DFT results

CaSrTi2O6 (Amm2, orthorhombic), -3% biaxial strain in the (001) plane / PET-OMat-S (machine-learned potential) / mean atomic volume 11.8 Å^3/atom
SnCO4 (P321, trigonal) / DFT-PBEsol / computed minimum direct energy gap 0.909 eV
Pd3Ni5Si8 (Cm) / r2SCAN+rVV10 / mean density of states in a window of roughly ±0.4 eV centred on E_F 0.278 states/eV per atom
BeZn2 (Amm2, orthorhombic), -1% biaxial strain in the (100) plane / DFT-PBE / lattice parameter a 4.074 Å / lattice constant b 2.640 Å / unit cell dimension c 13.94 Å / crystal density 6.194 g cm⁻³ / ⟨d_NN⟩ 2.518 Å / smallest first-neighbour distance of zinc 2.498 Å
V2Al4O9 (Pbam, orthorhombic) / PBE+U / lattice parameter a 7.535 Å / lattice constant b 8.034 Å / unit cell dimension c 5.799 Å
Janus SnSSe (P3m1), at 0.5 GPa / PBE+D3(BJ) / (V − V_0)/V_0 -1.656 %
SnSe2 (P63/mmc, hexagonal) / PBE+D3(BJ) / mean atomic volume 24.4 Å^3/atom; vs experimental value: SnSe2 (P-3m1): volume = 25.74 Å³/atom (diffraction)
ordered Ta1.5Nb0.5S5 (Pmm2, orthorhombic) / revPBE / enthalpy of formation -0.70 eV per atom
CuS (Pmmn, orthorhombic) / DFT (LDA) / mean atomic volume 14.5 Å^3/atom; vs experimental value: CuS (P63/mmc): volume = 16.96 Å³/atom (295 K, diffraction)
Cd5Ga3 (Pmmm), +3% biaxial strain in the (010) plane / DFT-PBEsol / mean atomic volume 20.7 Å^3/atom
ordered Ge2.5Sn0.5N4 (F-43m, cubic) / SevenNet-0 (machine-learned potential) / lowest optical-branch frequency at the BZ center (negative for an imaginary mode) 134.4 cm-1
Au3Cd2 (C2/m) / DFT-PBEsol / mean atomic volume 17.9 Å^3/atom
GeSi4C4Sn (Imm2), +2% biaxial strain in the (001) plane / DFT-PBE / maximum first-shell C–neighbour separation r_max 1.968 Å / strain along the (001) plane normal -1.269 %
TiSiO4 (F-43m), on the lattice of SnSiO4 / MACE-MPA-0 (machine-learned potential) / compression modulus 69 GPa
SiSe2 (I-42d, tetragonal) / DFT-PBE (remark: doubtful) / harmonic average of the effective mass of holes over crystal directions 1.046 m_e
CsCdBr3 (P63/mmc), -0.5% uniaxial strain along [0001] / DFT-PBEsol / mean atomic volume 33.6 Å^3/atom; vs experimental value: unstrained CsCdBr3 (P63mc): volume = 34.87 Å³/atom (293 K, diffraction)